First-principles data

Na3AgAl4O8 (P-4)
functional: r2SCAN meta-GGA
mean atomic volume: 12 Å^3/atom

Ni11CuSn2Te2Se2 (P4mm)
functional: r2SCAN meta-GGA
mean atomic volume: 15 Å^3/atom

Ca$_2$OSe (Pmmm)
functional: r2SCAN meta-GGA
mean atomic volume: 20 Å^3/atom

BaRu$_2$Al$_5$ (C2/m)
functional: r2SCANh
mean atomic volume: 21 Å^3/atom

VRu$_2$ (Pnma)
functional: r2SCAN meta-GGA
mean atomic volume: 13 Å^3/atom

YCuTe$_2$ (R3m)
functional: HSE06+D3
mean atomic volume: 28 Å^3/atom

NaLiAl$_3$SbTe$_4$ (P1)
functional: r2SCAN+rVV10
mean atomic volume: 31 Å^3/atom

Zn4In3Al3Sb2N12 (P1)
functional: r2SCAN+rVV10
mean atomic volume: 13 Å^3/atom

Er3Pt (Pnma)
functional: r2SCAN meta-GGA
mean atomic volume: 26 Å^3/atom

Ba$_4$Te$_3$ (R$\bar{3}$m)
functional: rev-vdW-DF2
mean atomic volume: 48 Å^3/atom

Zr4V4Ge3Si (P4mm)
functional: r2SCAN meta-GGA
mean atomic volume: 17 Å^3/atom

Li3TaTe4 (P-43m)
functional: r2SCAN+rVV10
mean atomic volume: 35 Å^3/atom

ordered GaSb$_{0.25}$As$_{0.75}$ (P$\bar{4}$3m)
functional: r2SCAN+rVV10
mean atomic volume: 24 Å^3/atom

Mg6ScHf5N12 (F222)
functional: r2SCAN meta-GGA
mean atomic volume: 11 Å^3/atom

BaPb$_2$F$_6$ (I4/mmm)
functional: r2SCAN+U
mean atomic volume: 18 Å^3/atom

anosovite-type Ta$_3$N$_5$
functional: r2SCAN meta-GGA
mean atomic volume: 13 Å^3/atom
lab value: volume 12.82 Å³/atom (diffraction)